Crystal; Symmetry; Case; Functional; Remark; Result; lab value
rhombohedral LaFeO3; R-3c; -; N12; doubtful; atomic volume 11.0 Å³/atom; LaFeO3 (Pnma): volume 12.10 Å³/atom (50 K, diffraction)
HfPdGe; F-43m; -; vdW-DF2; -; conduction-band effective mass 0.69 m0; -
paramontroseite VO2; -; +2% biaxial strain in the (001) plane; PBEsol; -; atomic volume 10.6 Å³/atom; unstrained VO2 (Pnma): volume 11.21 Å³/atom (diffraction)
TiLi2Na2O4; C2/m; -; PBEsol; -; atomic volume 10.9 Å³/atom; -
AuGaSe2; P42/m; +2% biaxial strain in the (110) plane; r2SCAN; without LO-TO splitting; highest phonon wavenumber at q = 0 (without LO–TO splitting) 279 cm⁻¹; -
Co4As3PSeS3; R3; -; PBEsol; -; atomic volume 13.9 Å³/atom; -
In4As3Bi; P-43m; -; r2SCAN; -; lowest zone-centre optic mode frequency (negative when imaginary) 40.45 cm⁻¹; -
CuZnBa; P-6m2; -; PBEsol; -; "ρ_0λ within the basal plane 12.15 10⁻¹⁶ Ω m²; ρ × λ parallel to the c axis 16.45 10⁻¹⁶ Ω m²"; -
TiNb2Mg2; I4/mmm; -; MACE-MPA-0 (machine-learned potential); -; lowest zone-centre optic mode frequency (negative when imaginary) 65.80 cm⁻¹; -
PtRh2Cu; I-4m2; -; TM; -; formation enthalpy -0.04 eV/atom; -
YZrSb; I4/mmm; -; r2SCAN+rVV10; -; theoretical band-gap energy 0.00 eV; -
TaK2RbSe4; I-42m; -; r2SCAN; -; "average ε_∞ 3.473; orientationally averaged refractive index in the long-wavelength limit 1.864; birefringence (n_e − n_o) -0.023"; -